Calculated properties

Calculations on a (11-20) film of Ga3Al2Sb5 (about 9 Å thick ({110} on the underlying cubic axes), with As for the outermost Sb) with PW91 yield a CBM depth below vacuum of 4.00 eV.

Calculations on the (100) surface of HfO2 [P42/nmc] (16.0 Å film) with GGA-PBE yield a CBM depth below vacuum of 1.78 eV. Experimentally, HfO2 (phase not stated) has an electron affinity of 2.5 eV.

Calculations on a freestanding sheet of 1T-PtSSe (thickness 1 layer) with r2SCAN meta-GGA (remark: doubtful) yield a CBM depth below vacuum of 4.90 eV.

Calculations on ordered Mg0.5Cd0.5Se(11-20) [No. 156] (4.3-Å-thick slab) with HSE06@PBE yield a CBM depth below vacuum of 3.38 eV.

With DFT-LDA, we obtain for a freestanding sheet of WS2 [No. 194] (2L) a CBM depth below vacuum of 4.21 eV. In the lab, WS2 (R3m) shows an electron affinity of 3.62 eV (film, 1 layer, inverse photoemission with UPS).

Calculations on corundum-type In2O3(10-11) [No. 167] (6.9-Å-thick slab) with RPBE yield a CBM depth below vacuum of 6.13 eV. Experiment gives In2O3 (Ia-3) an electron affinity of 4.5 eV.

Calculations on a freestanding sheet of ordered Mg0.5Zn0.5Cl2 [No. 12] (4L) with DFT-LDA yield a CBM depth below vacuum of 3.90 eV.

With PBE+D3(BJ), we obtain for ordered AlP0.2As0.8(11-20) [No. 160] (8.0-Å-thick slab) a CBM depth below vacuum of 4.29 eV.

Calculations on a freestanding sheet of MoSSe [No. 186] (2L) with DFT-LDA (remark: doubtful) yield a CBM depth below vacuum of 5.17 eV.

With r2SCAN meta-GGA, we obtain for Cs2SnBrCl5(100) [No. 107] (7.4-Å-thick slab) a CBM depth below vacuum of 4.27 eV.

With GGA-PBE, we obtain for beta-KBiS2(11-20) (12.3-Å-thick slab) a CBM depth below vacuum of 2.59 eV.

Calculations on trirutile CoTa2O6(001) (18.0-Å-thick slab) with r2SCAN meta-GGA yield a CBM depth below vacuum of 4.94 eV.

Calculations on a freestanding sheet of orthorhombic GeSe (4L) with rev-vdW-DF2 yield a CBM depth below vacuum of 3.92 eV. Experiment gives GeSe (Pnma) an electron affinity of 4.27 eV (ionisation energy less the band gap).

Calculations on Ga2AlAs2Sb(11-20) [No. 156] (4.2-Å-thick slab) with GGA-PBEsol yield a CBM depth below vacuum of 3.78 eV.

Calculations on the (11-20) surface of InGaSb2 [P3m1] (4.4 Å film) with DFT-LDA yield a CBM depth below vacuum of 3.85 eV.

Calculations on a sheet of InTe [R3m] (3 layers) with r2SCAN meta-GGA (remark: doubtful) yield a CBM depth below vacuum of 4.02 eV.